DFT results

Ba1 Cl2 Eu1 H2 (Imma, No. 74)
functional: vdW-DF2
volume per atom: 22.4 Å³ per atom

ordered Cd0.5Zn0.5S0.25Se0.75 (P3m1, No. 156), Bi(Se) defect (next to 4 Zn), 1 in 12
functional: HSE06
remark: doubtful: a missing or small moment may come from starting with too little spin, or none
total magnetic moment per cell: 0.000 Bohr magnetons
max. atomic spin moment ms: 0.000 Bohr magnetons

Be1 Ge1 Te4 Tl2 (I-42m, No. 121)
functional: LDA
remark: doubtful: it includes the strain energy of another functional's geometry
ΔHf: -0.15 eV/atom

VNiGe (P21/m), (001) surface, 20.1 Å film
functional: LDA
work function φ: 4.28 eV

ordered In0.5Ga0.5S0.5Te0.5 (Pm, No. 6), V(In)^{×} defect (next to 1 In and 3 Te), 32-atom cell
functional: DD-RSH-CAM
remark: doubtful
theoretical maximum gap around the Fermi energy: 0.389 eV
total magnetic moment per cell: 1 Bohr magnetons

Al3 Ge1 V12 (Pmmm, No. 47), Zn(Al) defect (site 2 of 2), 1 in 6
functional: HSE12s
mean density of states in a window of roughly ±0.4 eV centred on EF: 0.774 states/eV per atom

TiMo6Co (C2/m), neutral Mo vacancy (next to 3 Co, 10 Mo and 1 Ti), 24-atom cell
functional: r2SCAN+rVV10
remark: doubtful: the average over energy may be far from the value at the Fermi level itself, and can even change the other way
mean density of states in a window of roughly ±0.4 eV centred on EF: 0.764 states/eV per atom

Ag1 Ba1 Ga1 Mg2 (I4mm, No. 107), V(Ba)^{×} defect, 25-atom cell, from the pure elements
functional: MS-B86bl
remark: doubtful: it includes the strain energy of another functional's geometry
formation enthalpy: 2.74 eV

Ba1 In2 Ir1 Pd1 (P4/nmm, No. 129), (100) facet, 7.0 Å film
functional: HSEsol+SOC
theoretical bandgap: 0.00 eV

P1 Sr2 (Fd-3m, No. 227), (110) facet, 11.0 Å film
functional: r2SCAN
surface energy: 0.68 J/m2

Cs2 S2 Se1 (Cmc2_1, No. 36), Cs(i)^{×} defect, 40-atom cell, from the pure elements
functional: PBEsol
remark: doubtful
formation enthalpy: 0.76 eV

ordered In0.8Al0.2P0.8Sb0.2 (I-4m2, No. 119), Ge(P) defect (next to 4 In), 1 in 12
functional: r2SCAN
lattice parameter along the a axis: 4.179 Å
lattice constant c: 30.27 Å
average distance from the dopant site to its 4 nearest neighbors: 2.578 Å
change in average atomic volume: 0.694 %

Au1 In2 Sb1 Sn2 (R-3m, No. 166), (11-20) facet, 5.4 Å film
functional: PBEsol
work function φ: 3.99 eV

C4 Nb3 Ti5 (Cm, No. 8), V(C)^{×} defect (site 1 of 3), 24-atom cell, from the pure elements
functional: r2SCAN
formation enthalpy: 2.86 eV

V (Pm-3n, No. 223), (001) facet, 6.5 Å film
functional: LDA
work function φ: 4.53 eV
lab value: V (Im-3m): work function = 4.44 eV (contact potential)

InAu2Sb (Pm), Zn substituting for In, 1 in 8
functional: PET-OMat-S (machine-learned potential)
substitution energy E_sub: 0.29 eV

Au1 H3 K1 (I4/mmm, No. 139), Ca(K) defect, 1 in 8
functional: r2SCAN
remark: doubtful
total magnetic moment per cell: 0.400 Bohr magnetons
max. atomic spin moment ms: 0.018 Bohr magnetons

ordered AlP0.4Sb0.6 (R3m, No. 160)
functional: PBEsol
ΔHf: -0.22 eV/atom

Ti6CuNi (P4/mmm)
functional: SG4
remark: doubtful: it includes the strain energy of another functional's geometry
Ti3Cu–Ti3Ni mixing energy (P4/mmm endmembers as reference): 10.44 meV atom⁻¹

Cu2 Ni1 Pd5 Pt4 (I4/mmm, No. 139)
functional: MACE-MPA-0 (machine-learned potential)
GH: 64.69 GPa
polycrystalline Young's modulus (Hill): 174.1 GPa
highest Γ-point phonon frequency of the simulation cell: 209.9 cm⁻¹
Pt2Pd3Cu–Pt2Ni3Cu mixing energy (P4/mmm endmembers as reference): -9.458 meV atom⁻¹
Poisson's ratio (Hill): 0.345
polycrystalline longitudinal sound velocity: 4.388 km/s

Al2 Hf3 (P4_2/mnm, No. 136)
functional: r2SCAN
lattice parameter along the a axis: 7.540 Å
lattice constant c: 6.887 Å
theoretical density: 9.999 g/cm³
average nearest-neighbor distance: 2.745 Å
shortest interatomic distance d_min: 2.587 Å
lab value: a = 7.535, c = 6.906 Å (Zr3Al2 type), density = 9.941 g/cm³ (X-ray)

As7 Ga2 In5 (R3m, No. 160), V(As)^{×} defect (site 3 of 7), 42-atom cell
functional: HSE06
theoretical maximum gap around the Fermi energy: 0.242 eV
theoretical energy gap between occupied and unoccupied states: 0.000 eV

Sr4Mg4GaSn3 (Pm)
functional: PET-OMat-S (machine-learned potential)
GH: 22.23 GPa
polycrystalline Young's modulus (Hill): 54.66 GPa
highest Γ-point phonon frequency of the simulation cell: 215.8 cm⁻¹
SrMgSn–SrMgGa mixing energy (Pnma endmembers as reference): 6.504 meV atom⁻¹
Poisson's ratio (Hill): 0.230
polycrystalline longitudinal sound velocity: 3.929 km/s

ordered YP0.75Sb0.25 (Cmmm, No. 65)
functional: MS-B86bl
mean density of states in a window of roughly ±0.4 eV centred on EF: 0.121 states/eV per atom

AuAg2Sn (I-4m2), (100) surface, 8.6 Å film
functional: PBEsol
surface energy: 0.88 J/m2

In1 Zr5 (Cmmm, No. 65), (100) facet, 6.6 Å film
functional: HSE12s
remark: doubtful: it includes the strain energy of another functional's geometry
surface energy: 1.65 J/m2

Mg2Ir2Al (Immm), (010) surface, 8.3 Å film
functional: v2-sregTM
work function φ: 4.00 eV

CoFCl, sheet
functional: PBEsol
max. atomic spin moment ms: 2.502 Bohr magnetons

1T'-WTe2 (P2_1/m, No. 11), two-dimensional crystal, 4 layers
functional: rVV10
work function φ: 4.64 eV
lab value: WTe2 (Pmn21): work function = 4.9 eV ((001) face, laser ARPES)

Ag1 Cu8 Pt3 (C2/m, No. 12)
functional: r2SCAN+rVV10
mean density of states in a window of roughly ±0.4 eV centred on EF: 0.394 states/eV per atom

Pd1 S2 Se1 Si1 (C2/m, No. 12), Bi(Se) defect, 1 in 6
functional: HSE03
theoretical energy gap between occupied and unoccupied states: 0.731 eV
total magnetic moment per cell: 1 Bohr magnetons
max. atomic spin moment ms: 0.176 Bohr magnetons

Ge2 Nb1 O6 Y1 (Amm2, No. 38), (010) facet, 6.2 Å film
functional: r2SCAN
E_vac − E_CBM: 3.17 eV